WSbO5 (P1)
functional: r2SCAN+rVV10
calculated band gap: 1.5 eV

Fe3Ni (P63/mmc)
functional: DFT (r2SCAN)
calculated band gap: 0.0 eV

indium gallium iridium sulfide InGaIrS5 (Cm), treated as non-magnetic
functional: r2SCAN+rVV10
calculated band gap: 0.2 eV

ZrTiAs2Te2 (Pmmm)
functional: r2SCAN+rVV10
calculated band gap: 0.0 eV

NaGaTe2 (I4/mcm)
functional: DD-RSH-CAM with spin-orbit coupling
calculated band gap: 1.1 eV

I-copper tungsten sulfide
functional: hybrid DFT (HSE06)
calculated band gap: 2.5 eV
experimental value: optical gap = 2.1 eV (roughly, at an unstated temperature, by diffuse reflectance, on a powder)

(ClO2F)(ClOF3) (Pnma)
functional: hybrid DFT (HSE06)
calculated band gap: 5.0 eV

zinc tungsten oxide ZnW2O5 (R3m)
functional: DFT (r2SCAN)
calculated band gap: 0.0 eV